Calculated properties

* 3C-aluminum nitride, under biaxial strain of -1.5% in the (001) plane: r2SCAN meta-GGA calculated smallest direct gap 4.988 eV [experiment: AlN (F-43m): smallest direct gap = 5.93 eV (film, spectroscopic ellipsometry)]
* LuFCl2 (C2/c, #15), at 16 GPa: HSE06 hybrid DFT calculated smallest direct gap 6.295 eV
* NaBiSTe (R3m, #160): HSE06 hybrid DFT calculated smallest direct gap 2.121 eV
* MgZn2SeTe2 (P3m1): HSE06 hybrid DFT calculated smallest direct gap 1.547 eV
* 21R-silicon carbide, +1.2% uniaxial strain parallel to [1-100]: DSH calculated smallest direct gap 4.173 eV [experiment: unstrained SiC (cubic, F-43m): smallest direct gap = 6.0 eV (300 K)]
* NiAs-type MgSe (P63/mmc), +3% biaxial strain in the (0001) plane: LAK calculated smallest direct gap 3.026 eV [experiment: unstrained MgSe (zincblende, F-43m): band gap = 4.0 eV]
* TaN (tantalum mononitride) (I41md, #109), under biaxial strain of +2.4% in the (001) plane, other dimensions fixed: HSE06 hybrid DFT calculated smallest direct gap 1.238 eV
* ordered In0.5Al0.5P (P-4m2, #115), under biaxial strain of +3% in the (100) plane, other dimensions fixed: GGA-PBEsol calculated smallest direct gap 1.048 eV [experiment: In0.5Al0.5P (alloy, F-43m): smallest direct gap = 2.69 eV (film, 5 K)]
* LuAgSeTe (R-3m, #166): PBE0+SOC calculated smallest direct gap 2.784 eV
* ordered Ga0.5Sc0.5N (C2/m, #12): HSE06 hybrid DFT calculated smallest direct gap 2.522 eV
* BaInO6I (P312): B3LYP calculated smallest direct gap 4.213 eV, shear modulus (Hill average) 35.41 GPa, Young's modulus (Hill average) 92.59 GPa, elastic constant C11 170.0 GPa, elastic constant C12 87.10 GPa, elastic constant C13 42.17 GPa
* KSrRhH6 (F-43m, #216), under biaxial strain of +1% in the (110) plane: HLE16 calculated smallest direct gap 3.771 eV
* LiZrRhGe (F-43m): DD-RSH-CAM calculated smallest direct gap 2.364 eV
* wolframite-type magnesium molybdate: WC calculated smallest direct gap 2.546 eV [experiment: MgMoO4 (C2/m): band gap = 4.97 eV (single crystal, optical absorption edge)]
* vacancy-ordered double perovskite cesium hexachlorotitanate: DD-r²SCANH calculated smallest direct gap 5.153 eV
* Na2PtI6 (R-3, #148), +3% uniaxial strain parallel to [11-20]: HSEsol calculated smallest direct gap 1.958 eV
* GaSiCN (P3m1), on the lattice of AlSiCN: DD-RSH-CAM calculated smallest direct gap 4.851 eV
* Pb2HgSSe2 (P3m1, #156): HSE06 hybrid DFT calculated smallest direct gap 1.256 eV
* Na2LaBiS4 (P2/m), +0.5% uniaxial strain along [100]: GGA-PBEsol calculated smallest direct gap 2.123 eV
* SrBiBS4 (C2/m, #12), under biaxial strain of +2.4% in the (100) plane, other dimensions fixed: HSE06 hybrid DFT calculated smallest direct gap 2.809 eV
* ZrHf2S3Se3 (P3m1): HSE06+D3(BJ) calculated smallest direct gap 1.892 eV, hole mass (harmonic mean over directions) 0.524 m_e
* ZnMoO4 (P2/c): r2SCAN meta-GGA calculated smallest direct gap 2.539 eV [experiment: band gap = 3.17 eV (powder, diffuse reflectance)]
* KLa2NbO6 (C2/m, #12), under biaxial strain of -1.5% in the (010) plane: GW (G0W0@HSE06) calculated smallest direct gap 5.905 eV
* MgHg6Te7 (R3m, #160): HISS calculated smallest direct gap 0.494 eV